Calculated properties

We ran r²SCAN and r²SCAN+rVV10 on Cu2InAlTe4 (I-42m, no. 121) and found that its low-frequency dielectric constant is 11.9. We ran r²SCAN on Y6MnSi2S14 (P3, no. 143) (calculated at 600 K) and found that its frequency ω at which the normalized cumulative κ_L reaches 50% is 44 cm⁻¹ and its frequency ω at which the normalized cumulative κ_L reaches 90% is 97 cm⁻¹. When CB electrons in HgP2 (R3m, no. 160) is calculated with r²SCAN + SOC (remark: The undoped crystal's own electrons and holes change the coefficient by 10 μV/K or more up to 10¹⁸ per cm³ at 600 K and up to 10¹⁹ at 900 K, and the second set's often at heavier doping and lower temperature too. Those values hang on the gap, and on giving electrons and holes the same relaxation time. r2SCAN usually makes a gap too narrow. HSE06 gives these bands a gap of 0.66 eV), the S (900 K, doping 1e+18 cm⁻³) is -164 μV K⁻¹, the S (900 K, doping 1e+19 cm⁻³) is -335 μV K⁻¹, the S (900 K, doping 1e+20 cm⁻³) is -273 μV K⁻¹ and the S (900 K, doping 1e+21 cm⁻³) is -112 μV K⁻¹. When CB electrons in Ba3Al3P5 (R-3c, no. 167) is calculated with HSE06, the S (600 K, doping 1e+18 cm⁻³) is -672 μV K⁻¹, the S (600 K, doping 1e+19 cm⁻³) is -474 μV K⁻¹, the S (600 K, doping 1e+20 cm⁻³) is -276 μV K⁻¹ and the S (600 K, doping 1e+21 cm⁻³) is -87 μV K⁻¹. When hole transport in silver aluminate (Pna2_1, no. 33) is calculated with HSE06 + SOC, the S (300 K, doping 1e+18 cm⁻³) is 680 μV K⁻¹, the S (300 K, doping 1e+19 cm⁻³) is 483 μV K⁻¹, the S (300 K, doping 1e+20 cm⁻³) is 291 μV K⁻¹ and the S (300 K, doping 1e+21 cm⁻³) is 130 μV K⁻¹. We ran r²SCAN+rVV10 on CuAlCOCl4 (P-1, no. 2) and found that its max. phonon frequency is 2177 cm⁻¹, its ω_LO,max at Γ is 2177 cm⁻¹, its DOS-weighted average phonon frequency ω_av is 289 cm⁻¹, its Debye temp. (from avg. phonon frequency) is 554 K, its largest gap in the vibrational density of states (VDOS) is 1599 cm⁻¹ and its zero-point energy (ZPE) is 53.7 meV/atom. We ran r²SCAN+rVV10 on Cs3As2Cl9 (P-3m1) (at 300 K) and found that its percentage ratio of third-order to harmonic forces under classical thermal sampling is 24, its percent 4-phonon contribution to τ⁻¹ of heat-carrying phonons is 12 and its percentage contribution of tunneling to thermal conductivity is 32. We ran HSE06 + SOC on electrons in MoO3 (Cmcm) and found that its S (900 K, doping 1e+18 cm⁻³) is -716 μV K⁻¹, its S (900 K, doping 1e+19 cm⁻³) is -518 μV K⁻¹, its S (900 K, doping 1e+20 cm⁻³) is -321 μV K⁻¹ and its S (900 K, doping 1e+21 cm⁻³) is -130 μV K⁻¹. We ran r²SCAN on hexagonal bismuth phosphate (P3_121, no. 152) (remark: without LO-TO splitting) and found that its maximum zone-center phonon frequency (no LO-TO splitting) is 1073 cm⁻¹. As measured, BiPO4 (P21/c) has a highest zone-centre phonon of 1076 cm⁻¹ (FTIR of powder). We ran r²SCAN on Sc2CoNiAl (Imm2, no. 44) and found that its plasma energy ħω_p is 4.3 eV, its Fermi-surface rms of the electron group velocity is 0.41 ×10⁶ m/s, its density of states at the Fermi level for both spins is 0.67 per eV per atom, its Eliashberg coupling constant λ is 0.41, its electron–phonon transport coupling constant λ_tr is 0.40 and its phonon energy at 50% of the integrated transport EPC strength λ_tr is 20 meV. When CB electrons in Ca2Pt3O8 (R-3m, no. 166) is calculated with r²SCAN + SOC, the S (900 K, doping 1e+18 cm⁻³) is -780 μV K⁻¹, the S (900 K, doping 1e+19 cm⁻³) is -588 μV K⁻¹, the S (900 K, doping 1e+20 cm⁻³) is -389 μV K⁻¹ and the S (900 K, doping 1e+21 cm⁻³) is -188 μV K⁻¹. We ran r²SCAN on YAl2N3 (Cmc2_1, no. 36) and found that its low-frequency dielectric constant is 12.7. We ran r²SCAN+rVV10 on C6ON2S4F (Cmc2_1, no. 36) and found that its calculated E_g is 0.00 eV. We ran r²SCAN on melilite-type Y2Be2SiO7 and found that its specific isochoric heat capacity c_v at T = 298 K is 0.577 J/g·K. We ran r²SCAN on Ba2CuWO6 (I4/mmm, no. 139) (calculated at 600 K) and found that its phonon thermal conductivity in the a direction inside one 100 nm grain is 2.7 W/(m K), its lattice thermal conductivity along the b axis within a single 100 nm grain is 2.7 W/(m K) and its intragranular κ_lat along the c axis (grain size 100 nm) is 1.6 W/(m K). When K2Al(SO4)F3 (Pbcn, no. 60) is calculated with r²SCAN, the √⟨u²⟩ per Cartesian component for K at 0 K is 0.064 Å, the √⟨u²⟩ per Cartesian component for Al at 0 K is 0.047 Å, the √⟨u²⟩ per Cartesian component for S at 0 K is 0.045 Å, the √⟨u²⟩ per Cartesian component for O at 0 K is 0.065 Å and the √⟨u²⟩ per Cartesian component for F at 0 K is 0.063 Å.